Simulation summary

When monoclinic MoAgSi<sub>2</sub> in P2<sub>1</sub> is calculated with DFT (r2SCAN), the volume per atom is 15.0 Å3/atom.

We ran DFT (r2SCAN) on orthorhombic SrCaMoO<sub>5</sub> in Pna2<sub>1</sub> and found that its volume per atom is 13.3 Å3/atom.

We ran DFT (r2SCAN) on monoclinic Ca<sub>2</sub>NiAg in C2/m and found that its volume per atom is 25.6 Å3/atom.

When monoclinic BiSbCl<sub>8</sub> in P2 is calculated with rev-vdW-DF2, the volume per atom is 29.7 Å3/atom.

We ran r²SCAN+U on Ru2VO6 in P21 and found that its volume per atom is 10.2 Å3/atom.

We ran r²SCAN+rVV10 on tetragonal Pd<sub>2</sub>S in P4/mmm (no spin) and found that its volume per atom is 16.0 Å3/atom.

We ran r²SCAN+rVV10 on triclinic SnGe<sub>2</sub>O<sub>5</sub> in P-1 and found that its volume per atom is 11.6 Å3/atom.

We ran DFT (r2SCAN) on trigonal Ta<sub>3</sub>VMn<sub>8</sub> in P3m1 and found that its volume per atom is 13.7 Å3/atom.

When monoclinic Nb<sub>2</sub>PdSn<sub>2</sub> in C2/m is calculated with DFT (PBEsol), the volume per atom is 19.3 Å3/atom.

We ran r²SCAN+U on Cu2FeF6 in P21/c and found that its volume per atom is 11.6 Å3/atom.

When triclinic Ag<sub>2</sub>Cu<sub>3</sub>O<sub>6</sub> in P-1 is calculated with DFT (r2SCAN), the volume per atom is 12.3 Å3/atom.

When monoclinic MnIr<sub>3</sub>Sn<sub>2</sub> in C2/m is calculated with DFT (r2SCAN), the volume per atom is 16.3 Å3/atom.

When tetragonal CaF<sub>2</sub> in P4/mmm is calculated with DFT (r2SCAN), the volume per atom is 13.6 Å3/atom. Measurements on CaF2 (Fm-3m) find a volume of 13.59 Å³/atom (diffraction).

When Ir4OS7 in P2/m is calculated with r²SCAN+rVV10, the volume per atom is 15.9 Å3/atom.

When Ca2Y2O5 in P-1 is calculated with DFT (r2SCAN), the volume per atom is 15.3 Å3/atom.

When monoclinic Fe<sub>7</sub>CoB<sub>16</sub> in Pm is calculated with DFT (r2SCAN), the volume per atom is 7.1 Å3/atom.